orthorhombic SrCuO2, ε_biax = -3% in the (010) plane | PBEsol+DMFT | largest lasting moment of a d shell in the paramagnet: 0.794 μB | largest instantaneous moment of a d shell: 0.921 μB
AgGa2AsTe2 (space group I-4m2) | PET-MAD-S 1.6 (machine-learned potential) | lowest optical phonon at the zone centre (negative if imaginary): 37.17 cm⁻¹ | mean lattice thermal conductivity at 300 K: 3.152 W/(m K) | lattice thermal conductivity across the c axis at 300 K: 3.751 W/(m K) | mean lattice thermal conductivity at 300 K with a single isotope of each element: 3.188 W/(m K)
palmierite-type Sr3V2O8, ε_biax = +3% in the (10-10) plane | r2SCAN+SOC | energy relative to the unstrained cell: 12.40 meV/atom | mean in-plane stress, positive in tension: 4.336 GPa
AlScIn2N4 (aluminum scandium indium nitride) (space group #10) | DFT (PBEsol) | mean electron effective mass: 0.16 m_e
IrPS (space group P213) | DFT (r2SCAN) | static dielectric constant: 16
LaOs2Al2B (space group P4/mmm) | DFT (r2SCAN) | lattice constant a: 4.231 Å | lattice constant c: 5.653 Å | density: 9.585 g/cm³ | mean distance to the nearest neighbour: 2.383 Å; vs measured: a = 4.207, c = 5.634 Å (single crystal)
intermetallic Sr2PtPd3 (space group #166), ε_biax = -1.6% in the (10-10) plane | DFT (r2SCAN) | volume: 20 Å³/atom
Cu2O (copper oxide) (space group #224), +1.5% [110]/[001] shear strain | DFT (PBEsol) (remark: without LO-TO splitting) | highest zone-center phonon frequency: 654 cm-1; vs measured: unstrained Cu2O (cuprite, Pn-3m): highest zone-centre phonon 605 cm⁻¹ (single crystal, infrared reflectance with Kramers-Kronig transformation)
Mg2GeSiP4 (space group #82), using the Mg2SnSiP4 cell parameters | DFT (r2SCAN) (remark: without LO-TO splitting) | highest zone-center phonon frequency: 428 cm-1
intermetallic Sr4ZnTl (space group #123) | AM05 (remark: without LO-TO splitting) | highest zone-center phonon frequency: 119 cm-1
intermetallic LiHfIrPb (space group #216) | PET-OMat-S (machine-learned potential) | volume: 18 Å³/atom
intermetallic HfAu2 (space group #139) | optB88-vdW | volume: 19 Å³/atom